Calculated properties

h-BN in P6_3/mmc, #194, ε_biax = -2.4% in the (0001) plane
functional: vdW-DF-cx
mean atomic volume: 8.2 Å³/atom
experiment: unstrained BN (P63/mmc): volume = 9.04 Å³/atom (diffraction)

TaMo in R-3m, #166, ε_biax = +3% in the (0001) plane
functional: GGA-PBEsol
density of electronic states g(E) within roughly 0.2 eV on either side of the Fermi level: 0.790 states/eV per atom
mean in-plane stress σ_∥ (positive = tensile): 9.914 GPa

ordered SrHf0.5Ti0.5O3 in P4mm, #99, ε_biax = +1.5% in the (001) plane
functional: GGA-PBEsol
ε_⊥ (normal to the (001) plane): -1.036 %

Ga2CS in P3m1, #156, ε_biax = +2.4% in the (10-10) plane
functional: GGA-PBEsol
remark: doubtful
calculated band gap: 0.91 eV

ReMoN2O2 in Pc, at 4 GPa
functional: r²SCAN
density of electronic states g(E) within roughly 0.4 eV on either side of the Fermi level: 0.290 states/eV per atom

MoGeSi in I4mm, #107, +2.4% biaxial (001) strain at constant perpendicular cell length
functional: GGA-PBEsol
E(ε) − E(0): 22.73 meV/atom
mean in-plane stress σ_∥ (positive = tensile): 10.37 GPa

GaSBr in Pmmn
functional: revPBE+D3
B_0: 30 GPa

MnSe in F-43m, spins ferromagnetic
functional: LDA
spin polarization near E_F: -24.99 %
largest local spin magnetic moment μ_spin: 3.792 μB

W2CoCu in P4/mmm, #123
functional: GGA-PBEsol
calculated band gap: 0.00 eV

Mg3Y2As4 in P-43m, #215, ε_biax = +1.5% in the (001) plane
functional: LDA
mean atomic volume: 28.3 Å³/atom

ScTiIr6B in F-43m, #216
functional: GGA-PBE
mean atomic volume: 14.2 Å³/atom

B2 TiAu in Pm-3m
functional: RPBE
total magnetic moment per atom: 0.52 μ_B/atom

GaN in R-3m, #166
functional: r²SCAN
remark: without LO-TO splitting
highest Γ-point phonon frequency: 843 cm^-1
experiment: GaN (F-43m): highest zone-centre phonon = 552 cm⁻¹

CdZnTe2 in R-3m
functional: SevenNet-l3i5 (machine-learned potential)
ΔE_f: -0.22 eV atom⁻¹

RbGaCuN2 in P-4m2, #115, uniaxial strain ε = +1% along [001]
functional: LDA
remark: doubtful
axial stress under uniaxial loading (tensile positive): 0.854 GPa

LiNbO2 in P6_3/mmc, #194, +2% biaxial (11-20) strain at constant perpendicular cell length
functional: GGA-PBEsol
electron effective mass: 1.40 m_e